Computed values

crystal  space group  method  volume [Å^3/atom]  experiment
low-temperature Ag₇PS₆ argyrodite  -  r2SCAN  20  -
Au3 Bi2 In1  Cmcm  r2SCAN+rVV10  24  -
Ir3 La1 P1  I4mm  r2SCAN  17  -
Sr2RhIr3Sb4  P-4m2  r2SCAN  22  -
Ba1 Co2 O7 Si2  C2/c  r2SCAN+U  13  volume = 13.22 Å³/atom (diffraction)
BaCaAs2  P-62m  r2SCAN+rVV10  31  -
Ca1 Li1 P1  Pnma  r2SCAN  19  -
As1 Ba4 I2 P1  P2/m  r2SCAN+rVV10  41  -
C3 Ta4 Y2 Zn3  C2/c  r2SCAN  16  -
H1 In1 Te1  C2/m  r2SCAN+rVV10  29  -
Ca2 Hf1 P4 Ti1  P2/m  r2SCAN  20  -
Y2 Zr1  I4/mmm  r2SCAN  30  -
Ag3 Pd1 Sr4  Pmm2  r2SCAN  30  -
Cs2 O2 Re1 S2  C2/c  r2SCAN+rVV10  27  -
In1 Te8 Ti4  R3̄m  r2SCAN+rVV10  30  -
Ag1 Co1 Se2  P2₁/m  r2SCAN  20  -
Ca2TlN  Cmcm  r2SCAN  22  -
Ca1 Pt1 Zn4  F4̄3m  r2SCAN  16  -
PrFe(CN)₆·4H₂O  Cmcm  r2SCAN+rVV10  12  volume = 12.84 Å³/atom (173 K, diffraction)
Au1 P1 Pt5  P4/mmm  r2SCAN  16  -
Al2 Bi1 Te4  P4/nnc  r2SCAN+rVV10  33  -
Cl6 Cs3 Na1 Rb2  C2/m  r2SCAN+rVV10  35  -
BaLaCuSeS2  Cmcm  r2SCAN+rVV10  26  -
B2 C1 Fe2 La2  C2/m  r2SCAN  15  -
Pd2 Pt1 Sc4 Zn1  R3̄m  r2SCAN  18  -
Ce3 Pb1 Se8 Tl3  R3̄m  r2SCAN+rVV10  31  -
Ag1 Br8 K1 La2  P2/m  r2SCAN+rVV10  35  -
Cd1 Cl6 In1 Li1  P3̄1c  r2SCAN  23  -
Ag2 Ga1 In8  C2/m  r2SCAN  24  -
Ni1 Pd6 Pt1  P4/mmm  r2SCAN  15  -
F1 Mn2 O3  C2  r2SCAN+U  10  -
Al4 As1 Sb3  P4̄3m  r2SCAN+rVV10  27  -